[r2SCAN with the coupling to phonons] NdZn2Al2 in I4/mmm: r2SCAN Sommerfeld coefficient = 4.16 mJ/(mol K²)
[DFT-HSE06] yttrium molybdate in C2/c: calculated direct gap Eg^dir = 4.68 eV, calculated SOC-corrected band gap = 4.63 eV; vs measured: Y2Mo3O12 (phase not stated): optical gap = 4.1 eV (undoped, sol-gel sample, absorbs water, optical absorption)
[r2SCAN+rVV10] NaBiTe2 in R-3m: K0 = 32 GPa
[DFT-r2SCAN] HfSnO4 in Cmmm: K0 = 216 GPa
[r2SCAN, averaged at 300 K, over all directions] Be4HfN4 in I4/m: mean hole effective mass mh* = 0.99 mₑ
[DFT-PBEsol] PbIn8O8 in Fm-3m: formation energy from the elements = -1.11 eV atom⁻¹
[DFT-r2SCAN] YScSe2 in R3m: λ⟨ω²⟩ (r2SCAN, with any SOC correction) = 68 meV², logarithmic moment ω_log of the Eliashberg spectral function at the r2SCAN level, after any spin-orbit correction = 17.6 meV
[linear response in r2SCAN] Tb2Al in Pnma: λe-ph = 0.57
[r2SCAN+rVV10] NaLiY3Te2Se3 in R3m: ρ_calc = 5.04 g cm⁻³, formation energy with respect to competing phases = 23 meV atom⁻¹, cohesive energy = 4.70 eV atom⁻¹, density of states at the Fermi energy = 0.14 per eV per atom
[DFT-r2SCAN] W2Re2Al3(0 0 1) slab in I4/mmm: γ_surf = 1.67 J/m²
[phonons alone in PBEsol, with the spins held in order, at 300 K] Co7Ni8Ga in Pmm2: electron mean free path due to electron-phonon scattering at 300 K = 46.2 nm, intrinsic (phonon-limited) resistivity ρ at 300 K = 5.26 μΩ-cm
[DFT-HSE06] ZnAl2S4 in Fd-3m: calculated E_gap = 3.43 eV; vs measured: band gap = 3.5 eV (single crystal, 300 K, optical absorption edge)